DFT results

compound & space group & system & theory & remark & result & measured \\
\hline
NaCd2GaSe3S & Cm & - & PBEsol & - & cell volume per atom 26.4 Å^3/atom & - \\
MgCsRbBrCl$_{3}$ & I4mm, No. 107 & +3% biaxial strain in the (001) plane, other dimensions held & HSE06 & - & lowest q = 0 optical phonon frequency ν$_{opt}$ (minus sign if imaginary) 42.62 1/cm & - \\
CrFePt2Pd2Cu2 & C222 & - & r2SCAN & not the ground state & cell volume per atom 13.8 Å^3/atom & - \\
Mo5RuPtAl & Pmm2 & - & PBEsol & - & lowest q = 0 optical phonon frequency ν$_{opt}$ (minus sign if imaginary) 118.2 1/cm; electron-phonon mass enhancement parameter λ 0.737; 300 K electron mean free path 2.605 nm & - \\
BeCdSeTe & Pmm2, No. 25 & - & r2SCAN+D3(BJ)-ATM & - & cell volume per atom 25.1 Å^3/atom & - \\
Sr$_{3}$CaCl$_{8}$ (strontium calcium chloride) & I4/mmm, No. 139 & - & HSE12s & - & compression modulus 38 GPa & - \\
Li-Mg-La-Pd compound Li$_{3}$MgLa$_{2}$Pd$_{4}$ & C222, No. 21 & - & r2SCAN+SOC & doubtful & mixing energy relative to Mg$_{2}$LaPd$_{2}$ and Li$_{2}$LaPd$_{2}$ in the I4/mmm structure -10.82 meV per atom & - \\
GaAlN$_{2}$ (gallium aluminum nitride) & P4/mmm, No. 123 & at 12 GPa & WC & without LO-TO splitting & highest-frequency Γ mode without LO–TO splitting 704 1/cm & - \\
Sn$_{5}$S$_{2}$Te$_{3}$ & Cm, No. 8 & - & r2SCAN & - & hole effective mass m$_{h}$* harmonically averaged over directions 0.095 m_0 & - \\
Hf$_{2}$Ge (hafnium germanide) & I4/mcm, No. 140 & -1% uniaxial strain along [110] & HSE06 & without LO-TO splitting & highest-frequency Γ mode without LO–TO splitting 254 1/cm & - \\
Ni2AlSi & Fm-3m & - & SevenNet-l3i5 (machine-learned potential) & - & Voigt–Reuss–Hill shear modulus 19.23 GPa; isotropic Young's modulus in the Voigt–Reuss–Hill (VRH) scheme 55.93 GPa; elastic stiffness constant C$_{11}$ 208.7 GPa; elastic stiffness constant C$_{12}$ 201.2 GPa; elastic stiffness constant C$_{44}$ 47.68 GPa; polycrystalline Poisson's ratio ν (Hill average) 0.454 & - \\
La$_{2}$Ir$_{3}$Ge (lanthanum iridium germanide) & R-3m, No. 166 & - & PBEsol & - & lowest q = 0 optical phonon frequency ν$_{opt}$ (minus sign if imaginary) 57.72 1/cm & - \\
BaSrCaS$_{3}$ (barium strontium calcium sulfide) & C2/m, No. 12 & - & PBEsol & - & cell volume per atom 26.8 Å^3/atom & - \\
Pb5S4Se & R-3m & - & r2SCAN & - & cell volume per atom 27.2 Å^3/atom & - \\
Li$_{2}$SrBr$_{4}$ (lithium strontium bromide) & C2/m, No. 12 & - & PBEsol & - & hole effective mass m$_{h}$* harmonically averaged over directions 1.205 m_0; Voigt–Reuss–Hill shear modulus 4.97 GPa; isotropic Young's modulus in the Voigt–Reuss–Hill (VRH) scheme 12.95 GPa; polycrystalline Poisson's ratio ν (Hill average) 0.302; longitudinal sound velocity v$_{l}$ (polycrystalline) 2.294 km s⁻¹; transverse sound velocity v$_{t}$ of the polycrystalline aggregate 1.222 km s⁻¹ & - \\
Sr2PbO4 & P21/m & - & HSE06 & - & calculated bandgap 3.07 eV & Sr2PbO4 (orthorhombic Pbam): band gap = 1.75 eV (powder, 300 K, UV-Vis diffuse reflectance) \\
Mg2BeHgZn2S6 & C2 & - & r2SCAN & - & mean S–neighbor distance (4 nearest neighbors) 2.377 Å & - \\
α-V2O5 & Pmmn & -0.5% biaxial strain in the (001) plane & MACE-MPA-0 (machine-learned potential) & - & energy difference ΔE with respect to the unstrained lattice 0.489 meV per atom; average in-plane stress (tensile positive) -1.091 GPa & - \\
Na2ThSb2 & P-3m1 & - & PET-OMat-S (machine-learned potential) & - & lowest q = 0 optical phonon frequency ν$_{opt}$ (minus sign if imaginary) 87.12 1/cm & - \\
Ga2Al5P4Bi3 & R3m & - & PET-MAD-S 1.6 (machine-learned potential) & without LO-TO splitting & highest-frequency Γ mode without LO–TO splitting 445 1/cm & - \\
LaNiSi (lanthanum nickel silicide) & I4$_{1}$md, No. 109 & - & LDA & - & average DOS within approximately ±0.2 eV of the Fermi level 0.754 states/eV per atom & - \\
Al2CO & P-4m2 & +3% biaxial strain in the (001) plane & r2SCAN & - & cell volume per atom 11.2 Å^3/atom & - \\
LaCrO4 (lanthanum chromate(V)) & I41/a, tetragonal & - & vdW-DF2 & doubtful: it includes the strain energy of another functional's geometry & ΔE$_{f}$ -2.91 eV/atom & - \\
RbYIn2F6 & R3 & at 6 GPa & HSE06 & without LO-TO splitting & highest-frequency Γ mode without LO–TO splitting 476 1/cm & - \\